Calculated properties

Th3Pd4Cu4 [Immm] | PBEsol | mean atomic volume: 18 A^3/atom
Pt2BiSb [P-6m2] | r2SCAN | mean atomic volume: 22 A^3/atom
PdPb2 [P-3m1] | r2SCAN | mean atomic volume: 25 A^3/atom; vs experiment: PdPb2 (I4/mcm): volume = 22.95 Å³/atom (diffraction)
AgAlO2 [Pna21] | r2SCAN+rVV10 | mean atomic volume: 13 A^3/atom; vs experiment: volume = 12.73 Å³/atom (diffraction)
YTaON2 [Ama2, No. 40] | r2SCAN | mean atomic volume: 12 A^3/atom
Na2ZnGeO4 [Pc] | r2SCAN | mean atomic volume: 13 A^3/atom; vs experiment: volume = 13.26 Å³/atom (diffraction)
KTlSiF6 [F-43m, No. 216] | r2SCAN | mean atomic volume: 16 A^3/atom
GdPt2Sn [P6_3/mmc, No. 194] | r2SCAN | mean atomic volume: 20 A^3/atom; vs experiment: volume = 20.15 Å³/atom (diffraction)
PbTiO3 [R3m] | r2SCAN | mean atomic volume: 13 A^3/atom; vs experiment: PbTiO3 (P4mm): volume = 12.67 Å³/atom (158 K, diffraction)
K2ZnH4 [Fddd, No. 70] | r2SCAN+rVV10 | mean atomic volume: 17 A^3/atom
Li3La2P3 [R-3m] | r2SCAN+rVV10 | mean atomic volume: 20 A^3/atom
PbBeF6 [P2_1/c, No. 14] | r2SCAN | mean atomic volume: 15 A^3/atom
NiAs-type PdSb | r2SCAN+rVV10 | mean atomic volume: 20 A^3/atom; vs experiment: volume = 20.10 Å³/atom (diffraction)
AlB2-type DyGa2 | r2SCAN | mean atomic volume: 21 A^3/atom; vs experiment: volume = 20.70 Å³/atom (diffraction)
RhF2 [P2_1/c, No. 14] | r2SCAN | mean atomic volume: 13 A^3/atom
Ag2MgF4 [I4/mmm] | rev-vdW-DF2 | mean atomic volume: 14 A^3/atom
CaGaAlO4 [P21/m] | r2SCAN | mean atomic volume: 11 A^3/atom
Zr2Ir [I4/mcm, No. 140] | PBE | mean atomic volume: 20 A^3/atom
LaTeF [P4/nmm, No. 129] | r2SCAN | mean atomic volume: 24 A^3/atom
YCu2 [Imma, No. 74] | r2SCAN+rVV10 | mean atomic volume: 17 A^3/atom; vs experiment: volume = 18.07 Å³/atom (diffraction)
Ag2Pt2O3 [I4_1/amd, No. 141] | r2SCAN | mean atomic volume: 15 A^3/atom
LaPd2Tl [Fm-3m, No. 225] | r2SCAN | mean atomic volume: 22 A^3/atom
LaCu2 [P6/mmm] | r2SCAN | mean atomic volume: 21 A^3/atom; vs experiment: volume = 20.76 Å³/atom (diffraction)
CsSb4O6I [P6/mmm] | vdW-DF3-opt2 | mean atomic volume: 24 A^3/atom
ScInSeBr2 [Pnma, No. 62] | r2SCAN+rVV10 | mean atomic volume: 28 A^3/atom
ThAl [Cmcm, No. 63] | PBE | mean atomic volume: 27 A^3/atom
K2NiF4 [I4/mmm, No. 139] | r2SCAN+rVV10 | mean atomic volume: 15 A^3/atom; vs experiment: volume = 14.99 Å³/atom (diffraction)
YCuTe2 [P6_3mc, No. 186] | r2SCAN+rVV10 | mean atomic volume: 28 A^3/atom
rucklidgeite (PbBi2Te4) [R-3m, No. 166] | vdW-DF3-opt2 | mean atomic volume: 34 A^3/atom
baddeleyite-type ScOF | r2SCAN+rVV10 | mean atomic volume: 11 A^3/atom; vs experiment: volume = 11.46 Å³/atom (diffraction)
NaLaSiSe4 [Ama2, No. 40] | r2SCAN | mean atomic volume: 26 A^3/atom
ThIr3B2 [P6/mmm, No. 191] | r2SCAN | mean atomic volume: 14 A^3/atom; vs experiment: volume = 13.84 Å³/atom (diffraction)